First-principles data

ScB2N3 (Amm2) / HLE16 / effective mass of electrons: 1.14 m_e
C18H14N2S4 (P21/c), (100) in-plane biaxial strain of -0.5% / DD-r2SCANH / calculated energy band gap: 3.85 eV
AuIrS4 (P2/m), (001) in-plane biaxial strain of +2.25% / DFT-HSE06 / effective mass of electrons: 0.51 m_e
ordered Mg0.6Hg0.2Zn0.2S (R3m), (11-20) in-plane biaxial strain of +1.5% / DFT-r2SCAN / calculated smallest direct gap: 1.524 eV
Zr2FeIr2CoAl2 (P-4m2), +1.5% uniaxial strain along [001], other dimensions held / DFT-r2SCAN (remark: doubtful: the cells may be in different spin or electronic states, so their differences needn't come from the stated change) / net magnetic moment μ: 0.06 μB/atom
Bi3Ca7O2 (I4/mmm), (001) in-plane biaxial strain of +2.4% / DFT-PBEsol / mean density of states in a window of roughly ±0.4 eV centred on EF: 0.481 states/eV per atom / mean in-plane normal stress in the tension-positive convention: 1.437 GPa
MgIn7La4Pt2Li2 (P1), -1.5% biaxial strain in the (001) plane / DFT-r2SCAN / mean atomic volume: 23.8 Å³ per atom
Ni2PdHf3 (P4/mmm) / DFT-HSE06 / mean atomic volume: 16.7 Å³ per atom
Pt2Fe2V (C2/m), +1% [010] uniaxial strain / PBEsol+DMFT / maximum PM-phase persistent d-shell moment: 1.729 μB / maximum equal-time d-shell moment: 2.368 μB / effective mass enhancement: 2.997
ordered Ge0.6Sn0.4Se0.2Te0.8 (Imm2), (001)-plane biaxial strain: +3%, cell clamped out of plane / DFT-HSE06 / mean nearest-neighbour distance: 2.856 angstrom / shortest Te–neighbor distance in the first coordination shell: 2.813 angstrom / maximum first-shell Te–neighbour separation r_max: 3.493 angstrom
Al3Ga4P3As4 (Imm2) / DFT-r2SCAN / hole effective mass (harmonic mean over directions): 0.259 m_e
NaZn4As3 (R-3m), -0.8% uniaxial strain along [11-20] / DFT-PBEsol / mean atomic volume: 19.8 Å³ per atom [experiment: unstrained NaZn4As3 (R-3m): volume 20.61 Å³/atom (200 K, diffraction)]
YLaO3 (R-3), (11-20) in-plane biaxial strain of +0.75% / DFT-r2SCAN (remark: doubtful) / hole effective mass (harmonic mean over directions): 1.522 m_e
MgZn2HgSe4 (I-4) / PET-MAD-S 1.6+D3(BJ) (machine-learned potential) / heat of formation: -0.85 eV/atom
rocksalt YSe / DFT (LDA) / mean density of states in a window of roughly ±0.2 eV centred on EF: 0.519 states/eV per atom / avg. Fermi velocity vF: 8.129 10⁵ m/s
Zn3PbSSe3 (Pmm2) / DFT-r2SCAN (remark: doubtful) / hole effective mass (harmonic mean over directions): 0.707 m_e
Mo3SSe5 (Cm), (001)-plane biaxial strain: +1.5%, cell clamped out of plane / r2SCAN+D3(BJ) / calculated smallest direct gap: 1.482 eV
RuV7 (I4/mmm), -1.5% [001] uniaxial strain / PET-OMat-S (machine-learned potential) / mean atomic volume: 13.3 Å³ per atom
HgAg2GeTe4 (Pmn21) / DFT-r2SCAN / density: 6.434 g/cm³ / mean nearest-neighbour distance: 2.678 angstrom / lattice constant a: 8.927 angstrom / b lattice parameter: 7.780 angstrom / cell length c: 7.427 angstrom / average Te-site bond length (4 nearest neighbors): 2.762 angstrom
TaAs (I41md) / DFT (LDA) / calculated energy band gap: 0.00 eV
CrLiTl2H6 (P-3m1) / DFT-PBEsol / mean atomic volume: 12.5 Å³ per atom
AsSe2 (C2) / HSE06+D3 / lattice constant a: 15.21 angstrom / b lattice parameter: 4.245 angstrom / cell length c: 12.21 angstrom / density: 4.667 g/cm³ / mean nearest-neighbour distance: 2.366 angstrom / angle between the a and c axes of the conventional cell: 122.8 degrees
PbSe2 (Fm-3m) / DFT-HSE06 (remark: doubtful: it includes the strain energy of another functional's geometry) / heat of formation: 0.26 eV/atom
ordered In0.5Ga0.5P (P3m1), (0001) in-plane biaxial strain of +3% / DFT-r2SCAN / effective mass of electrons: 0.17 m_e [experiment: In0.5Ga0.5P (alloy, F-43m): electron mass 0.092 m_e (film, optically detected cyclotron resonance)]
ordered ZnS0.5Se0.5 (P-4m2) / GW (G0W0@PBE) / calculated energy band gap: 2.65 eV
WSrF6 (Fm-3m) / DFT-PBEsol / mean density of states in a window of roughly ±0.2 eV centred on EF: 1.898 states/eV per atom / polycrystalline shear modulus in the Voigt-Reuss-Hill approximation: 18.35 GPa / Hill Young's modulus EH: 49.34 GPa / C11: 138.8 GPa / C12: 9.72 GPa / C44: 4.98 GPa
Cu2AgIr3 (P3m1), (10-10) in-plane biaxial strain of +1% / DFT-r2SCAN / cell length c: 13.37 angstrom / density: 15.87 g/cm³ / mean nearest-neighbour distance: 2.620 angstrom / shortest Cu–neighbor distance in the first coordination shell: 2.525 angstrom / maximum first-shell Cu–neighbour separation r_max: 2.731 angstrom / ε⊥ (normal to the (10-10) plane): -0.718 %
PtSn2ZrSe8 (P2/m) / PET-OMat-S+D3(BJ) (machine-learned potential) / mean atomic volume: 24.4 Å³ per atom
Pd5MnIn4 (P4/mmm) / DFT-HSE06 (remark: not the ground state) / mean atomic volume: 17.1 Å³ per atom
Ni3Co3FeMn (Cccm), (001)-plane biaxial strain: +2%, cell clamped out of plane / DFT-r2SCAN / mean density of states in a window of roughly ±0.4 eV centred on EF: 0.692 states/eV per atom / DOS spin polarization near EF: -58.18 % / maximum local spin moment: 3.604 μB / strain energy per atom: 11.46 meV per atom / mean in-plane normal stress in the tension-positive convention: 7.739 GPa
Sc5P4S (I4/mmm) / r2SCAN+rVV10 / mean atomic volume: 18.4 Å³ per atom
MgLa2TiO6 (R-3), on the lattice of MgLa2SnO6 / DFT-HSE06 / calculated energy band gap: 4.81 eV